DFT results

At the r²SCAN+SOC level, tetragonal CdZn4SSe4 (I-4m2) shows a hole mass (harmonic mean over directions) of 0.298 m_e. According to rVV10, monoclinic LiH2N (C2/c) has a hole mass (harmonic mean over directions) of 1.105 m_e. At the vdW-DF-C09 level, Ba3PbO4 (Amm2) shows a hole mass (harmonic mean over directions) of 0.402 m_e. At the r²SCAN-L level, rhombohedral Ca4N2BrI (R-3m) (remark: doubtful) shows a hole mass (harmonic mean over directions) of 0.894 m_e. According to WC, tetragonal Na5HCl4 (I4/mmm) has a hole mass (harmonic mean over directions) of 2.872 m_e, a shear modulus (Hill average) of 15.02 GPa, a Young's modulus (Hill average) of 37.30 GPa, an elastic constant C11 of 43.18 GPa and an elastic constant C12 of 19.98 GPa. At the BEEF-vdW level, monoclinic MgHgZnTe3 (Cm) shows a hole mass (harmonic mean over directions) of 0.198 m_e. According to DFT (r2SCAN), Ga2SiGeO6 (P31m) has a hole mass (harmonic mean over directions) of 1.023 m_e and an energy of mixing from GaGeO3 and GaSiO3 in the P-31m structure of -13.33 meV/atom. According to DFT (PBEsol), monoclinic AgAuSnS2Te (Cc) has a hole mass (harmonic mean over directions) of 0.470 m_e. According to DFT (LDA), Mo4S2Te3Se3 (Pm) has a hole mass (harmonic mean over directions) of 1.077 m_e. At the DFT (LDA) level, an ultrathin sheet of triclinic SbBO3 (P-1) (2-layer stack) shows a hole mass (harmonic mean over directions) of 1.014 m_e. At the DFT (r2SCAN) level, rhombohedral K3Ag3Sb2 (R-3m) (remark: doubtful) shows a hole mass (harmonic mean over directions) of 0.661 m_e. According to r²SCAN+rVV10, an ultrathin sheet of rhombohedral Ca2HgI4 (R-3m) (2-layer stack) has a hole mass (harmonic mean over directions) of 3.337 m_e. At the DFT (r2SCAN) level, HgMg2CdTe4 (Cm) shows a hole mass (harmonic mean over directions) of 0.224 m_e and an energy of mixing from HgCd3Te4 and HgMg3Te4 in the R3m structure of 1.310 meV/atom. According to rVV10, a sheet of Hf3TiS5Se3 (Cm) (2 layers) has a hole mass (harmonic mean over directions) of 0.217 m_e. At the hybrid DFT (HSE06) level, AgCuGa2Se4 (Amm2) shows a hole mass (harmonic mean over directions) of 0.264 m_e. According to DFT (PBEsol), KTlCu2Cl4 (I222) has a hole mass (harmonic mean over directions) of 1.585 m_e, a shear modulus (Hill average) of 6.10 GPa, a Young's modulus (Hill average) of 16.14 GPa, a Poisson's ratio (Hill average) of 0.322 and a longitudinal speed of sound in a polycrystal of 2.373 km/s. At the r²SCAN+rVV10 level, a sheet of Ga4Se3S (C2/m) (2 layers) shows a hole mass (harmonic mean over directions) of 3.010 m_e. According to PBEsol+SOC, monoclinic LiCrBr4 (P2/m) (remark: doubtful) has a hole mass (harmonic mean over directions) of 1.379 m_e. At the DFT (PBEsol) level, triclinic MgGaAlSeS2Te (P1) (remark: doubtful) shows a hole mass (harmonic mean over directions) of 0.957 m_e. At the r²SCAN+rVV10 level, rhombohedral CsRb3Sc4S8 (R3m) (remark: doubtful) shows a hole mass (harmonic mean over directions) of 0.582 m_e. According to DFT (r2SCAN), monoclinic Na5AuBr4 (C2/m) has a hole mass (harmonic mean over directions) of 1.442 m_e. At the rev-vdW-DF2 level, an ultrathin sheet of orthorhombic AgPbI3 (Cmc2_1) (1 ML) (remark: doubtful: the result may have an error that comes from the set-up or the analysis) shows a hole mass (harmonic mean over directions) of 0.981 m_e. At the DFT (r2SCAN) level, monoclinic Sc3InN4 (C2/c) shows a hole mass (harmonic mean over directions) of 0.596 m_e. At the DFT (LDA) level, orthorhombic BaPbZr2O6 (Imm2) (remark: doubtful) shows a hole mass (harmonic mean over directions) of 1.377 m_e. According to rev-vdW-DF2, alpha-SnSe (Pnma) has a hole mass (harmonic mean over directions) of 0.266 m_e. Experimentally, SnSe (Pnma) has a hole mass of 0.35 m_e (photoemission). At the r²SCAN+D3(BJ) level, an ultrathin sheet of orthorhombic TiS3 (Cmcm) (2-layer stack) shows a hole mass (harmonic mean over directions) of 0.493 m_e. At the AM05 level, monoclinic MgSe (Cm) shows a hole mass (harmonic mean over directions) of 0.566 m_e. According to DFT (PBEsol), rhombohedral KRb3CdP2 (R3m) has a hole mass (harmonic mean over directions) of 2.458 m_e, a shear modulus (Hill average) of 7.47 GPa, a Young's modulus (Hill average) of 19.38 GPa, a highest zone-centre vibration of the computed cell of 340.9 cm⁻¹, an energy of mixing from Rb4CdP2 and K4CdP2 in the R-3m structure of 5.555 meV/atom and a Poisson's ratio (Hill average) of 0.297. According to DFT (PBEsol), HgZnS2 (I-42d) has a hole mass (harmonic mean over directions) of 0.212 m_e, a shear modulus (Hill average) of 24.03 GPa, a Young's modulus (Hill average) of 64.61 GPa, an elastic constant C11 of 88.96 GPa, an elastic constant C12 of 60.73 GPa and an elastic constant C13 of 59.53 GPa. At the DFT (r2SCAN) level, orthorhombic RbKC2 (Pnma) (remark: doubtful) shows a hole mass (harmonic mean over directions) of 2.316 m_e. At the DFT (PBEsol) level, monoclinic CdHgZnS3 (P2_1) shows a hole mass (harmonic mean over directions) of 0.255 m_e, a shear modulus (Hill average) of 21.28 GPa, a Young's modulus (Hill average) of 57.65 GPa, a Poisson's ratio (Hill average) of 0.355 and a longitudinal speed of sound in a polycrystal of 4.057 km/s. At the TM level, GaAl3AsPSb2 (Cm) shows a hole mass (harmonic mean over directions) of 0.204 m_e and an energy of mixing from GaAl3As2Sb2 and GaAl3P2Sb2 in the Cm structure of -2.804 meV/atom.